DFT results

crystal & symmetry & case & method & calculated width of the largest electronic gap close to EF [eV] & calculated ε(lowest unoccupied) − ε(highest occupied) [eV] & measured \\
\hline
Cu2CdSiS4 & Pmn21 & Ca substituting for Cd, 1 in 4 & DD-r2SCANH & 2.649 & 2.649 & undoped Cu2CdSiS4 (Pmn21): optical gap = 2.52 eV (at an unstated temperature, by diffuse reflectance spectroscopy) \\